Simulation summary

compound, space group, system, experiment, method, remark, result
Ag2InGaSe4 (silver indium gallium selenide), I-4, -, -, "AMSET without the carriers' screening of phonons (r2SCAN's bands fitted to HSE06's, with spin-orbit coupling)", -, "fraction of electron scattering due to polar phonons in the pure crystal at 600 K 94 %; n-type power factor anisotropy at 600 K (AMSET, best-axis peak over worst-axis value at the same doping) 1.0; AMSET power factor at 600 K and optimal electron doping along the most favourable axis 5.2 μW/(cm K²); electrical conductivity at an electron concentration of 10¹⁹ cm⁻³ and 600 K (AMSET) 264 S/cm; AMSET-calculated mobility at 600 K for an electron concentration of 10¹⁹ cm⁻³ 165 cm²/(V s)"
LiSmTe2, R-3m, -, -, r2SCAN, -, V/N 30 A^3/atom
moganite (silica), -, -, "volume 12.67 Å³/atom (298 K, diffraction)", "r2SCAN, at 300 K with vibrations", -, phonon-corrected volume V at 300 K from the r2SCAN meta-GGA 12.85 A^3/atom
TiNb3O6 (titanium niobium oxide), R-3, (3-1-21) face, -, r2SCAN+U, -, γ_surf 1.1 J/m^2
ZrBaTeO6, P-31c, -, -, G0W0 with the Bethe-Salpeter equation (from r2SCAN), -, calculated G0W0+BSE optical gap 4.60 eV; lowest direct exciton energy (G0W0+BSE) 4.60 eV; calculated electron–hole binding energy counted in the optical gap E_opt 0.87 eV
Zn5SeS4, I-4, -, -, "r2SCAN with independent particles and HSE06's gap, where absorption reaches 1 per μm", -, photon energy at α = 1 × 10⁴ cm⁻¹ 3.27 eV
Al2BeSiN4, I-42m, -, -, r2SCAN, -, calculated Eg 4.0 eV
Zn3Rb2SiP4, Ibam, temperature: 300, -, Boltzmann equation in r2SCAN+rVV10, -, "average lattice thermal conductivity at 300 K (r2SCAN+rVV10) 2.55 W/(m·K); minimum over directions of the lattice thermal conductivity κl at 300 K from r2SCAN Boltzmann transport 1.54 W/(m·K); highest-to-lowest directional ratio of lattice thermal conductivity κl at 300 K obtained by solving the BTE with r2SCAN force constants 2.09; mean ratio of phonon line width to phonon frequency at 300 K (DFT-BTE, r2SCAN) 2.37 %; r2SCAN BTE coherent share of κ_lat at 300 K 7.06 %"
Y2Mg3Zn3, R3m, (01-12) surface, -, r2SCAN, -, γ_surf 1.2 J/m^2
La2LiSbO6, P2_1/c, -, -, HSE06, -, calculated minimum vertical gap between the valence and conduction bands 6.34 eV; calculated band gap with SOC 6.07 eV; ρ 6.47 g cm⁻³; formation energy with respect to competing phases -4 meV per atom
HfSi2, P6222, -, -, r2SCAN, -, E_form -0.5 eV per atom
zircon-type yttrium phosphate, -, -, "highest zone-centre phonon 1056 cm⁻¹ (295 K, micro-Raman)", r2SCAN0, without LO-TO splitting, highest-frequency Γ mode without LO–TO splitting 1099 cm-1
Bi4Sr8H2O, I4/mmm, -, -, r2SCAN, -, ρ 5.75 g cm⁻³; formation energy with respect to competing phases 3 meV per atom; E_coh 3.39 eV per atom
Sr2Ir2Zn intermetallic, Immm, -, -, r2SCAN, -, V/N 23 A^3/atom
B1 yttrium monocarbide, -, (311) face, -, r2SCAN, -, γ_surf 0.6 J/m^2
Sm2Ti2O7, Fd-3m, -, -, Boltzmann equation in r2SCAN, -, average frequency-normalised phonon broadening at 300 K at the r2SCAN level 25.1 %
PtAu7 intermetallic, Fm-3m, (331) face, -, r2SCAN, -, γ_surf 1.2 J/m^2
Na5Co3F12, P-1, temperature: 300, -, "Boltzmann equation in PET-OMat, on a structure that the potential relaxed and DFT didn't", without scattering by spins, κ_lat along the b axis at 300 K from the phonon Boltzmann equation with a machine-learned potential 1.27 W/(m·K); lattice thermal conductivity along [001] at 300 K obtained by solving the BTE with MLIP force constants 1.52 W/(m·K)
CrTaO4, C2/m, -, -, r2SCAN+U, -, V/N 12 A^3/atom
SrRhCd2 intermetallic, Cmcm, (170) face, -, r2SCAN, -, electron work function 2.9 eV
AgSbSiO5, Pnna, "gap: G0W0, wavelength: 589, thickness: 500", -, r2SCAN with independent particles and G0W0's gap, -, polarization-dependent absorption edge shift 0.25 eV; linear absorption coefficient at a wavelength of 589 nm 0.00 per μm; theoretical maximum solar cell efficiency for a film 500 nm thick 0.0 %; electronic contribution to the relative permittivity at the independent-particle level 2.92; V-number 63.1
LiCuV2O6, R3, -, -, r2SCAN+U, -, bulk modulus 123 GPa
CoAl2 intermetallic, Fd-3m, "(100) face, non-spin-polarized", -, r2SCAN, -, electron work function 4.4 eV
Mg3TeSe2, Cc, -, -, r2SCAN, -, "BTE-calculated LTC along the a axis at 300 K using r2SCAN 10.94 W/(m·K); phonon thermal conductivity along b at 300 K from r²SCAN Boltzmann transport calculations 9.48 W/(m·K); phonon thermal conductivity along the c axis at 300 K from r2SCAN Boltzmann transport calculations 11.21 W/(m·K); mean free path above which phonons carry half of the heat at 300 K (Boltzmann transport, r²SCAN) 124.7 nm; isotopically pure average lattice thermal conductivity at 300 K (r2SCAN, BTE) 11.05 W/(m·K); fractional four-phonon contribution to the inverse lifetime of heat-carrying phonons at 300 K from Boltzmann transport theory at the r2SCAN level 13.1 %"